## Zr4NbC3N2 in Imm2
r2SCAN results
mean atomic volume: 12.3 A^3/atom

## Mg<sub>2</sub>CdZn<sub>3</sub>O<sub>6</sub> in C2
PBE results
mean atomic volume: 12.9 A^3/atom

## ZnGeN<sub>2</sub> in P2<sub>1</sub>/c
PBEsol results
mean atomic volume: 12.0 A^3/atom
observed: ZnGeN2 (Pna21): volume 11.40 Å³/atom (diffraction)

## Pd<sub>2</sub>Au<sub>3</sub>Ag in C2/m
r2SCAN results
mean atomic volume: 16.6 A^3/atom

## YNbO<sub>4</sub> in P2/c
PBE results
mean atomic volume: 12.5 A^3/atom
observed: YNbO4 (C2/c): volume 12.36 Å³/atom (diffraction)

## MgScPtSi in P6<sub>3</sub>mc
MACE-MPA-0 (machine-learned potential) results
mean atomic volume: 17.5 A^3/atom

## SrCaBr<sub>3</sub>Cl in R3m
rev-vdW-DF2 results
mean atomic volume: 30.8 A^3/atom

## Au<sub>4</sub>Ag in P-1
EAM (force field) results
mean atomic volume: 16.9 A^3/atom

## HfSiC<sub>2</sub> in P3m1
r2SCAN results
mean atomic volume: 13.1 A^3/atom

## Si2GeN4 in P21/m
MACE-MPA-0 (machine-learned potential) results
mean atomic volume: 11.2 A^3/atom

## Ca4BiSbO in I4mm
revPBE+D3(BJ) results
mean atomic volume: 25.3 A^3/atom

## zinc-blende GaP in F-43m
PBE+D3(BJ) results
mean atomic volume: 20.7 A^3/atom
observed: volume 20.24 Å³/atom (diffraction)

## MoRuCoPtSi<sub>8</sub> in P2/m
LDA results
mean atomic volume: 14.4 A^3/atom

## Li<sub>2</sub>ClF in P4/mmm
LDA results
mean atomic volume: 12.0 A^3/atom

## RbPb2AsBr2 in P-6m2
r2SCAN results
mean atomic volume: 33.7 A^3/atom

## tetragonal LiInO<sub>2</sub>
r2SCAN results
mean atomic volume: 10.9 A^3/atom